DFT results

Q: What does r2SCAN+rVV10 give for MgGe2Si6Se2 (P-3m1)?
A: The density is 3.50 g/cm³, the energy above competing phases is 25 meV/atom and the cohesive energy is 4.34 eV/atom.

Q: What does r2SCAN give for TiHg2 (I4/mmm)?
A: The bulk modulus is 89 GPa.

Task: estimate the r2SCAN result for Ta2Co5Ir (P4/mmm).
Answer: formation energy -0.19 eV/atom

Task: estimate the r2SCAN+U ΔSCF, scaled to measurement result for LiBaMgGaSiN4 (I41/a).
Answer: estimated energy of Ce³⁺'s lowest 4f-5d absorption 2.46 eV

Q: What does the study of doping limits (r2SCAN+rVV10, against HSE06's band edges) give for NaYMgGe2Se6 (P312)?
A: The p-type doping limit above the valence-band top is 1.13 eV.

Q: What does r2SCAN+rVV10 give for LiTlI4 (I-4)?
A: The formation energy is -0.66 eV/atom.

Task: estimate the r2SCAN result for Ni2Ga2Ge(10-10) surface (P-3m1) (no spin).
Answer: surface energy 1.04 J/m2

Task: estimate the r2SCAN result for ScNi (Pnma).
Answer: net magnetic moment 0.00 μB/atom

Task: estimate the HSE06 result for Li2HgSiSe4 (P21).
Answer: computed band gap 2.77 eV

Q: What does r2SCAN give for Ni8Si16H (Imm2) (no spin)?
A: The formation energy is -0.26 eV/atom.

Q: What does r2SCAN give for neutral V_N in ScTi5N3 (C2/m) (N-rich)?
A: The formation energy is 4.62 eV.

Q: What does r2SCAN give for La2TiO5(210) surface (Pnma)?
A: The surface energy is 0.66 J/m2.

Q: What does r2SCAN+rVV10 give for Bi10MnTe7 (P-3m1)?
A: The exfoliation energy is 27.3 meV/Å² and the exfoliation energy without the dispersion term is 10.5 meV/Å².

Q: What does r2SCAN give for Ba2RhPd (Cm)?
A: The volume is 29.9 Å³/atom.

Q: What does r2SCAN give for the (111) surface of Sc2WAl3 (Cmcm)?
A: The work function is 3.52 eV.

Q: What does r2SCAN give for Co23OsPt8 (Amm2)?
A: The formation energy is -0.08 eV/atom.

Q: What does r2SCAN+rVV10 give for KThMg2P2N (P4/nmm)?
A: The shear modulus is 31 GPa and the Young's modulus is 78 GPa.

Task: estimate the HSE06 result for black dioptase (CuSiO3) (R-3).
Answer: computed band gap 4.31 eV
As measured, CuSiO3 (R-3) has a band gap of 3.52 eV (dehydrated dioptase, powder, 300 K, UV-VIS reflectance).

Q: What does r2SCAN give for Mg6ScZr5N12 (P2/c)?
A: The formation energy is -1.55 eV/atom.

Task: estimate the r2SCAN result for the (010) surface of SrCa3Lu8O16 (Pmc21).
Answer: ionization energy 5.49 eV

Q: What does r2SCAN give for the (0001) surface of CoNi3Pt2 (P-3m1) (slab: large)?
A: The adsorption energy of O by r2SCAN is -0.47 eV.

Task: estimate the r2SCAN+D4 result for Sb3AsTe2 (P3m1).
Answer: shear modulus 20 GPa and Young's modulus 50 GPa

Task: estimate the r2SCAN result for K4Cu3NiS5 (Pm).
Answer: volume 28.4 Å³/atom

Q: What does r2SCAN give for Rb2PbO3 (Pnma)?
A: The formation energy is -1.35 eV/atom.